DFT results

ordered In<sub>0.5</sub>Ga<sub>0.5</sub>AlO<sub>3</sub> [R3, No. 146], neutral indium vacancy, 40-atom supercell by WC → calculated widest gap near the Fermi level 2.677 eV, calculated gap between filled and empty levels 0.000 eV
calcium hydride chloride [P6<sub>3</sub>/mmc, No. 194] by DFT-PBE → volume 17.4 Å³ per atom; vs observed: CaHCl (P4/nmm): volume = 16.96 Å³/atom (diffraction)
HfSn<sub>3</sub>Ge<sub>2</sub>Si<sub>2</sub>O<sub>16</sub> [C2, No. 5] by DFT-PBEsol → energy of mixing from Sn2GeSiO8 and Hf2GeSiO8 in the I-4 structure -3.822 meV/atom
cobalt, (111) surface slab, ca. 8 Å thick, outermost cobalt exchanged for ruthenium by DFT-PBEsol → calculated band gap 0.00 eV